{"formula": "Li", "sg": "Im-3m", "xc": "PBEsol", "longitudinal speed of sound [km/s]": 5.87, "transverse speed of sound [km/s]": 2.80, "Debye temperature [K]": 303, "measured": "longitudinal speed of sound 5.27 km/s (polycrystal, 295 K, ultrasonic pulse-echo), transverse speed of sound 2.82 km/s (at 12 MHz), Debye temperature 344 K (low-temperature value)"}